Simulation summary

Sr₂CaNBi (P4/mmm); DFT-r2SCAN; volume: 26.9 Å³ per atom
BaSr₂CaIr₄ (Pm), 2:2 superlattice; DFT-r2SCAN; formation energy: -0.34 eV per atom
RuIrNi₄Al₂C (P4mm), 1:1 superlattice; DFT-r2SCAN; volume: 11.6 Å³ per atom
Y₅B (R-3m); DFT-r2SCAN; volume: 29.3 Å³ per atom
ZrGeO₄ (I4₁/amd); rigid-ion Morse (force field); bulk modulus: 234 GPa; vs experimental value: ZrGeO4 (I41/a): bulk modulus = 238 GPa (high-pressure angle-dispersive powder X-ray diffraction)
MoRuCo (P6₃/mmc); DFT-r2SCAN; formation energy: 0.07 eV per atom
Sr₂CoGe (R3m); PBEsol+DMFT; largest lasting moment of a d shell in the paramagnet: 0.317 μB; largest instantaneous moment of a d shell: 1.413 μB; mass enhancement of the quasiparticles: 1.305
PdCd₂Cu₂Au₂ (Pm), 2:2 superlattice; DFT-r2SCAN; formation energy: -0.09 eV per atom
tetragonal GeAs; DFT-PBEsol; volume: 20.0 Å³ per atom
B2 RhGa; PET-MAD-S 1.6 (machine-learned potential); formation energy: -0.74 eV per atom; vs experimental value: formation enthalpy = -146 kJ/mol, or -0.759 eV per atom (give or take 0.024, by direct synthesis calorimetry)
ZrTiAl6 (P4/nmm), 2 + 2 superlattice; DFT-r2SCAN; density of states within about 0.4 eV of the Fermi level: 0.298 states/eV per atom
ZrSnS₂TeSe (Pc), 2:2 superlattice; rSCAN; density of states within about 0.4 eV of the Fermi level: 0.176 states/eV per atom
PbZnSeTe, sheet, two layers, turned 180°, Se over Te; HISS (remark: doubtful); electron affinity: 4.31 eV
Rb₂SrCaP₂ (P-4m2); PET-OMat-S (machine-learned potential); elastic constant C44: 4.81 GPa; highest zone-centre vibration of the computed cell: 220.5 cm⁻¹; Poisson's ratio (Hill average): 0.308; longitudinal speed of sound in a polycrystal: 3.453 km/s; transverse speed of sound in a polycrystal: 1.820 km/s; elastic Debye temperature: 184.1 K
CsNaZn₂As₂ (P4mm); DFT-HSE06; density: 4.526 g/cm³; mean distance to the nearest neighbour: 2.826 Å; lattice constant a: 4.251 Å; lattice constant c: 8.861 Å; mean distance from As to its 4 nearest neighbours: 2.609 Å
Cs₂AuCuTe₂ (C2/m); DFT-HSE06 (remark: doubtful); hole mass (harmonic mean over directions): 0.670 m_e
Ga₂TeSe, two-dimensional crystal, bilayer, 0° twist, Se at the hollow site; PBEsol+D3(BJ) (remark: doubtful); ionization energy: 4.76 eV
NaPoSeS (P2/c), 2 + 2 superlattice; DFT-r2SCAN; volume: 25.4 Å³ per atom
SrCaMgGa7 (P-4m2), 2 + 2 superlattice; PET-OMat-S (machine-learned potential); volume: 21.7 Å³ per atom
cubic BaPbO₃; DFT-r2SCAN; formation energy: -1.90 eV per atom
Fe2CoGa4 (I4/mmm); PBEsol+DMFT; calculated band gap: 0.00 eV
MgZrO₃ (R3c); rigid-ion Morse (force field); volume: 11.7 Å³ per atom
La₂AgAuIn₆ (P4mm), 2:2 superlattice; DFT-HSE06; volume: 25.5 Å³ per atom
Sr₂Ag₂Bi₂Se₃S₃ (Pm), 1:1 superlattice; DFT-r2SCAN; volume: 26.2 Å³ per atom